First-principles data

Within Meep, on r2SCAN+D4, WMo₆ in R3̄m is found to have a 365 nm extinction ratio as a wire-grid polarizer of 40.8 dB and a TM transmittance of the wire-grid polarizer at 365 nm of 64 %.
RbLi₂I₂Br in P4̄m2 was studied in r2SCAN+rVV10, where its enthalpy of formation equals -1.59 eV atom⁻¹.
CsMgH₃ in P6₃/mmc was studied in r²SCAN, where its magnetic moment equals 0.00 μB per atom.
Within r²SCAN, LiPtIn₂ in Fm3̄m is found to have a G-modulus of 36 GPa and a Young's modulus of 96 GPa.
The (001) surface of rubidium metaphosphate (RbPO₃) in P4̄2₁c was studied in r²SCAN, where its γ_surf equals 0.27 J m⁻².
Within a learned potential, harmonic, on a structure that the potential relaxed and DFT didn't, lanthanum monotelluride (LaTe) in Fm3̄m (element: La, at: L) is found to have a lowest Γ-point optical phonon frequency from a machine-learned potential (negative if imaginary) of 159 1/cm, an ω_max(Γ) (MLIP, no LO-TO splitting) of 159 1/cm, a lowest phonon frequency at cell-doubling wavevectors from a machine-learning potential (negative if imaginary) of 28 1/cm, a frequency of the most unstable phonon mode with a machine-learned interatomic potential (negative, or 0 if all modes are stable) of 0 1/cm, a phonon ω_max (MLIP) of 159 1/cm and a ⟨ω_ph⟩ (ML potential) of 102 1/cm.
Measurements on SnS2 (P-3m1) find a formation enthalpy of -153.55 kJ/mol (298 K). tin(IV) sulfide (SnS₂) in R3̄m was studied in HSE06+D3, where its enthalpy of formation equals -0.52 eV atom⁻¹.
PrSiS₃ in P2₁/c was studied in r2SCAN+rVV10, where its D_calc equals 3.90 g cm⁻³ and its E_hull (compound itself excluded from the hull) equals 1 meV per atom.
Li₃B₃Te₂O₁₂ in Ia3̄d was studied in r²SCAN, where its D_calc equals 4.80 g cm⁻³, its E_hull (compound itself excluded from the hull) equals 76 meV per atom and its energy of cohesion equals 4.96 eV atom⁻¹.
Within r²SCAN, MnBe2B2 in C2/m is found to have a max. atomic moment of 2.08 μB, a magnetization of 0.00 T, an unsigned degree of spin polarisation at E_F of 0.00 % and an energetic preference for ferromagnetism over the lowest-lying alternative ordering of -38 meV per magnetic atom.
The (001) surface of Ag₂CdGeS₄ in I4̄2m was studied in r²SCAN, where its γ_surf equals 0.32 J m⁻².
Within r2SCAN+rVV10, Sr₇LaBi₆Br₂ in Cm is found to have an atomic volume of 37.0 Å^3/atom.
Na₂BiSbS₄ in P1̄ was studied in r²SCAN, where its D_calc equals 4.40 g cm⁻³ and its energy of cohesion equals 3.16 eV atom⁻¹.
BiInSe₂ in R3̄m was studied in HSE, where its atomic volume equals 29.0 Å^3/atom.
Within r²SCAN, Ta₂W₃Si₁₀ in C2/m is found to have an E_hull (compound itself excluded from the hull) of 38 meV per atom and an energy of cohesion of 6.10 eV atom⁻¹.
K₂Na₂BeP₂ in C2/m (temperature: 300) was studied in r²SCAN, where its r2SCAN BTE lattice thermal conductivity along c at 300 K equals 1.85 W/m-K.
Within r2SCAN+rVV10, Ca₃BiTe₂ in P3̄m1 is found to have an atomic volume of 32.6 Å^3/atom.
Experimentally, Ca3V2O8 (trigonal whitlockite-related, R3c) has a bulk modulus of 69 GPa (296 K, high-pressure synchrotron powder XRD). Within the RPA on the bulk modulus (on r2SCAN's orbitals), calcium orthovanadate (Ca₃V₂O₈) in C2/c is found to have a B_0 (RPA) of 109 GPa.
When AlSb (F-43m) is measured, the smallest direct gap is 2.3 eV (300 K). zinc-blende aluminum antimonide (start: r²SCAN) was studied in G₀W₀@r2SCAN, where its lowest direct QP gap from one-shot GW starting from r2SCAN equals 2.83 eV and its lowest direct bandgap relative to the fundamental bandgap (one-shot GW from r2SCAN) equals 0.89 eV.
Within r2SCAN+U with independent particles and r2SCAN+U's gap, CaTi2O4 in Cmcm is found to have an ε_∞ (IPA) of 5.04, an abs. coeff. (589 nm) of 2.53 per μm and a theoretical maximum solar cell efficiency for a film 30 nm thick of 2.8 %.
Experimentally, WO3 (P21/c) has a density of 7.16 g/cm³ and a cohesive energy of 2439.8 kJ/mol (standard enthalpy of atomisation at 298 K). Within r²SCAN, hexagonal tungstic oxide in P6₃/mcm is found to have a D_calc of 6.40 g cm⁻³, an E_hull (compound itself excluded from the hull) of 15 meV per atom and an energy of cohesion of 6.42 eV atom⁻¹.
Within r²SCAN, the (102) surface of VMn₇Co₄Zn₂Ga₂ in P4̄2m is found to have a γ_surf of 2.07 J m⁻².
GaAl₄P₅ in R3m was studied in r2SCAN+rVV10, where its D_calc equals 2.71 g cm⁻³, its E_hull (compound itself excluded from the hull) equals 5 meV per atom and its energy of cohesion equals 4.25 eV atom⁻¹.
Cd2SbAs in Pca21 (temperature: 600, bands: hse06, carriers: holes, doping: 19) was studied in strained cells' stresses (r2SCAN+rVV10), where its longitudinal modulus used as AMSET input equals 87 GPa.